Computed values

Compound  Symmetry  Theory  Remark  Result  measured
CuAsP  P2₁/c, No. 14  r2SCAN meta-GGA  -  clamped-ion dielectric permittivity ε(∞) 16.1; ε_ion 0.40; refractive index n 4.01; Δn 0.225; reflectance R (hν < Eg) 0.361; electronic part of the polarisability (αel) 10.6 Å³ per formula unit  -
Ba3PdSn2O9  P-3m1  HSE06 hybrid DFT  -  clamped-ion dielectric permittivity ε(∞) 5.65; refractive index n 2.38; Δn 0.028; reflectance R (hν < Eg) 0.166; electronic part of the polarisability (αel) 29.9 Å³ per formula unit  -
Ca₄TbO(BO₃)₃  Cm, No. 8  HSE06 hybrid DFT  -  clamped-ion dielectric permittivity ε(∞) 2.90; refractive index n 1.70; Δn 0.037; reflectance R (hν < Eg) 0.067; electronic part of the polarisability (αel) 20.6 Å³ per formula unit  -
X2-Sc₂SiO₅  -  HSE06 hybrid DFT  -  clamped-ion dielectric permittivity ε(∞) 3.39; refractive index n 1.84; Δn 0.023; reflectance R (hν < Eg) 0.088; electronic part of the polarisability (αel) 9.93 Å³ per formula unit  refractive index 1.84 (monoclinic C2/c, single crystal, middle principal value)
ZnV₃O₇  P1̄, No. 2  HSE06 hybrid DFT  -  clamped-ion dielectric permittivity ε(∞) 4.97; refractive index n 2.23; Δn 0.647; reflectance R (hν < Eg) 0.145; electronic part of the polarisability (αel) 16.9 Å³ per formula unit  -
K₂PdO₂  Immm, No. 71  HSE06 hybrid DFT  -  clamped-ion dielectric permittivity ε(∞) 3.77; refractive index n 1.94; Δn 0.450; reflectance R (hν < Eg) 0.102; electronic part of the polarisability (αel) 9.22 Å³ per formula unit  -
Ca₂TiO₄  Pnma, No. 62  HSE06 hybrid DFT  -  clamped-ion dielectric permittivity ε(∞) 3.10; refractive index n 1.76; Δn 0.074; reflectance R (hν < Eg) 0.076; electronic part of the polarisability (αel) 10.2 Å³ per formula unit  -
Ca4TeSe3  P2/c  HSE06 hybrid DFT  -  clamped-ion dielectric permittivity ε(∞) 5.19; refractive index n 2.28; Δn 0.003; reflectance R (hν < Eg) 0.152; electronic part of the polarisability (αel) 30.4 Å³ per formula unit  -
ZrSn₂F₈  C2/m, No. 12  r2SCAN and r2SCAN+rVV10  -  clamped-ion dielectric permittivity ε(∞) 2.81; ε_ion 11.2; refractive index n 1.68; Δn 0.064; reflectance R (hν < Eg) 0.064; electronic part of the polarisability (αel) 16.5 Å³ per formula unit  -
SrMnF₆  R3̄m, No. 166  HSE06 hybrid DFT  -  clamped-ion dielectric permittivity ε(∞) 2.57; refractive index n 1.60; Δn 0.059; reflectance R (hν < Eg) 0.053; electronic part of the polarisability (αel) 8.11 Å³ per formula unit  -
Mg₁₄MnCrO₁₆  Pmmm, No. 47  HSE06 hybrid DFT  -  clamped-ion dielectric permittivity ε(∞) 3.21; refractive index n 1.79; Δn 0.011; reflectance R (hν < Eg) 0.080; electronic part of the polarisability (αel) 30.8 Å³ per formula unit  -
BaSrBiSbO6  P-1  HSE06 hybrid DFT  -  clamped-ion dielectric permittivity ε(∞) 4.53; refractive index n 2.13; Δn 0.026; reflectance R (hν < Eg) 0.130; electronic part of the polarisability (αel) 19.7 Å³ per formula unit  -
Ca₂ScRuO₆  P2₁/c, No. 14  r2SCAN and HSE06  -  clamped-ion dielectric permittivity ε(∞) 5.18; ε_ion 20.0; refractive index n 2.28; Δn 0.034; reflectance R (hν < Eg) 0.152; electronic part of the polarisability (αel) 16.4 Å³ per formula unit  -
BaVOF4  Fdd2  r2SCAN+U and HSE06  -  clamped-ion dielectric permittivity ε(∞) 2.55; ε_ion 10.6; refractive index n 1.60; Δn 0.023; reflectance R (hν < Eg) 0.053; electronic part of the polarisability (αel) 8.16 Å³ per formula unit  -
FeIn(BO₃)₂  R3̄, No. 148  HSE06 hybrid DFT  -  clamped-ion dielectric permittivity ε(∞) 3.78; refractive index n 1.94; Δn 0.109; reflectance R (hν < Eg) 0.103; electronic part of the polarisability (αel) 11.2 Å³ per formula unit  -
InSeF  C2/m, No. 12  r2SCAN and r2SCAN+rVV10  -  clamped-ion dielectric permittivity ε(∞) 5.00; ε_ion 7.82; refractive index n 2.24; Δn 0.352; reflectance R (hν < Eg) 0.146; electronic part of the polarisability (αel) 8.64 Å³ per formula unit  -
Ag₂AsOF₅  Imm2, No. 44  r2SCAN meta-GGA  has imaginary modes  clamped-ion dielectric permittivity ε(∞) 2.37; refractive index n 1.54; Δn 0.040; reflectance R (hν < Eg) 0.045; electronic part of the polarisability (αel) 11.5 Å³ per formula unit; largest ωLO among the polar modes 841 cm⁻¹  -
Bi₂MgTe₄  R3̄m, No. 166  HSE06 hybrid DFT  -  clamped-ion dielectric permittivity ε(∞) 14.1; refractive index n 3.75; Δn 0.650; reflectance R (hν < Eg) 0.335; electronic part of the polarisability (αel) 44.8 Å³ per formula unit  -
Sr₂Te₂S₅  P1̄, No. 2  HSE06 hybrid DFT  -  clamped-ion dielectric permittivity ε(∞) 7.22; refractive index n 2.69; Δn 1.122; reflectance R (hν < Eg) 0.209; electronic part of the polarisability (αel) 39.7 Å³ per formula unit  -
BiAl₂S₄  P4/nnc, No. 126  r2SCAN meta-GGA  -  clamped-ion dielectric permittivity ε(∞) 5.72; ε_ion 7.39; refractive index n 2.39; Δn 0.131; reflectance R (hν < Eg) 0.168; electronic part of the polarisability (αel) 25.3 Å³ per formula unit  -
C₆H₄Cl₂N₂NiS  Pmma, No. 51  r2SCAN+rVV10 and HSE06  -  clamped-ion dielectric permittivity ε(∞) 3.37; ε_ion 0.87; refractive index n 1.84; Δn 0.267; reflectance R (hν < Eg) 0.087; electronic part of the polarisability (αel) 20.4 Å³ per formula unit  -
anticotunnite Li₂O  -  HSE06 hybrid DFT  -  clamped-ion dielectric permittivity ε(∞) 2.84; refractive index n 1.69; Δn 0.009; reflectance R (hν < Eg) 0.065; electronic part of the polarisability (αel) 2.06 Å³ per formula unit  Li2O (Fm-3m): electronic permittivity 2.68 (infrared reflectivity); Li2O (antifluorite (C1), Fm-3m): refractive index 1.644 (at 589 nm)
SrVO₃  I4/mcm, No. 140  HSE06 hybrid DFT  -  clamped-ion dielectric permittivity ε(∞) 5.85; refractive index n 2.42; Δn 0.087; reflectance R (hν < Eg) 0.172; electronic part of the polarisability (αel) 8.47 Å³ per formula unit  -
NaLa(SO₄)₂·H₂O  P3₁21, No. 152  r2SCAN meta-GGA  has imaginary modes  clamped-ion dielectric permittivity ε(∞) 2.55; refractive index n 1.60; Δn 0.048; reflectance R (hν < Eg) 0.053; electronic part of the polarisability (αel) 15.2 Å³ per formula unit; largest ωLO among the polar modes 3783 cm⁻¹  refractive index 1.586 (single crystal, at 589 nm, along c)
KCu3Te2  C2/m  r2SCAN meta-GGA  -  clamped-ion dielectric permittivity ε(∞) 8.00; ε_ion 5.98; refractive index n 2.83; Δn 0.592; reflectance R (hν < Eg) 0.228; electronic part of the polarisability (αel) 23.6 Å³ per formula unit  -
SrFeP2O7  P21/c  r2SCAN+U and HSE06  -  clamped-ion dielectric permittivity ε(∞) 2.72; ε_ion 4.76; refractive index n 1.65; Δn 0.009; reflectance R (hν < Eg) 0.060; electronic part of the polarisability (αel) 12.3 Å³ per formula unit  -
SrBi₂Te₄  R3̄m, No. 166  r2SCAN and r2SCAN+rVV10  -  clamped-ion dielectric permittivity ε(∞) 13.7; ε_ion 22.3; refractive index n 3.70; Δn 0.694; reflectance R (hν < Eg) 0.330; electronic part of the polarisability (αel) 48.3 Å³ per formula unit  -
Ca₂ZnAsP  Cmc2₁, No. 36  r2SCAN meta-GGA  -  clamped-ion dielectric permittivity ε(∞) 8.79; ε_ion 7.29; refractive index n 2.97; Δn 0.042; reflectance R (hν < Eg) 0.246; electronic part of the polarisability (αel) 19.7 Å³ per formula unit  -
Rb2Zr3OF12  R-3m  HSE06 hybrid DFT  -  clamped-ion dielectric permittivity ε(∞) 2.42; refractive index n 1.55; Δn 0.026; reflectance R (hν < Eg) 0.047; electronic part of the polarisability (αel) 19.7 Å³ per formula unit  -
LaMg₃Bi₃  R3̄, No. 148  HSE06 hybrid DFT  -  clamped-ion dielectric permittivity ε(∞) 12.8; refractive index n 3.58; Δn 0.217; reflectance R (hν < Eg) 0.318; electronic part of the polarisability (αel) 42.9 Å³ per formula unit  -
Ni2SiO4  Pnma  r2SCAN+U and HSE06  -  clamped-ion dielectric permittivity ε(∞) 3.52; ε_ion 3.65; refractive index n 1.88; Δn 0.056; reflectance R (hν < Eg) 0.093; electronic part of the polarisability (αel) 7.74 Å³ per formula unit  refractive index 1.987 (orthorhombic, at 589 nm, middle principal value)
LaBiAl₂O₆  Imm2, No. 44  HSE06 hybrid DFT  -  clamped-ion dielectric permittivity ε(∞) 4.74; refractive index n 2.18; Δn 0.037; reflectance R (hν < Eg) 0.137; electronic part of the polarisability (αel) 14.6 Å³ per formula unit  -